Calculated properties

Crystal & Space group & Case & Method & Remark & Electron affinity [eV] & experiment \\
\hline
GaAlN2 & P4/mmm & (110) surface, 10.3 Å film & PBEsol & - & 3.73 & - \\
GaAl3PAs3 & R3m & (11-20) surface, 10.0 Å film & PBE & - & 4.45 & - \\
LiGaS2 & Pmn21 & (100) surface, 13.3 Å film & HSE06@PBE & - & 3.44 & - \\
GeCrTe3 & - & iron substituting for chromium in a sheet, site fraction 1/6 & PBEsol & - & 4.59 & - \\
GaS & - & sheet & PBE & - & 3.94 & - \\
wurtzite zinc monoselenide & - & (11-20)-oriented surface, 4.0 Å thick film & LDA & - & 3.17 & ZnSe (F-43m): electron affinity = 3.9 eV \\
clausthalite (lead monoselenide) & - & (001)-oriented surface, 12.4 Å thick film & PBEsol & - & 3.63 & PbSe (Fm-3m): electron affinity = 4.2 eV \\
TiO2 & Pnma & (010) surface, 5.5 Å film & LDA & - & 4.59 & TiO2 (phase not stated): electron affinity = 4.1 eV (from conduction band minimum versus vacuum) \\
InGaNSb & R3m, #160 & (11-20)-oriented surface, 7.7 Å thick film & PBEsol & - & 4.38 & - \\
In2PAs & R3m, #160 & (11-20)-oriented surface, 10.6 Å thick film & PBE+D3(BJ) & - & 3.93 & - \\
HfSnO4 & - & (010) slab, film thickness ca. 7 Å, Miller indices {100} in the underlying tetragonal lattice, S substitution at the outermost O positions & optB88-vdW & - & 5.76 & - \\
tungsten dioxydifluoride & - & nanosheet & PBEsol & - & 6.07 & - \\
hexagonal diamond elemental silicon & - & (11-20)-oriented surface, slab thickness 11.5 Å, H-passivated & PBE0@PBE & - & 2.92 & - \\
TiSn2Se6 & C2/m & sheet, 1 layer & r²SCAN & - & 5.78 & - \\
KSrCO3F & P-6m2, #187 & (11-20)-oriented surface, 5.2 Å thick film & PBE & - & 1.71 & - \\
In2PSb & P3m1, #156 & (11-20)-oriented surface, 4.4 Å thick film & PBEsol & - & 3.69 & - \\
BiSbTe3 & R3m, #160 & nanosheet, 3-layer & PBE+D3(BJ) & doubtful & 4.45 & - \\
Ga4Se3S & - & neutral sulfur vacancy in a sheet, 32 atoms/cell & r²SCAN & doubtful & 4.57 & - \\
stishovite (silicon(IV) oxide) & - & (110)-oriented surface, 8.9 Å thick film & PBEsol & - & 4.16 & SiO2 (amorphous): electron affinity = 0.9 eV (298 K) \\
monoclinic caustic soda & - & (010)-oriented surface, 5.1 Å thick film & LDA & - & 2.04 & - \\
gallium monophosphide & - & (110)-oriented surface, 9.7 Å thick film & LDA & - & 4.59 & electron affinity = 3.74 eV ((110) face, photoemission ionisation energy less the band gap) \\
γ-CuI & F-43m & (110) surface, 10.6 Å film & r²SCAN & - & 2.79 & CuI (F-43m): electron affinity = 3 eV \\
Sc2AlN3 & Cmc21, #36 & (100)-oriented surface, 10.6 Å thick film & PBE & - & 1.21 & - \\
magnesium chromate(VI) & I41/amd, #141 & (110)-oriented surface, 4.7 Å thick film & r²SCAN & doubtful & 5.78 & - \\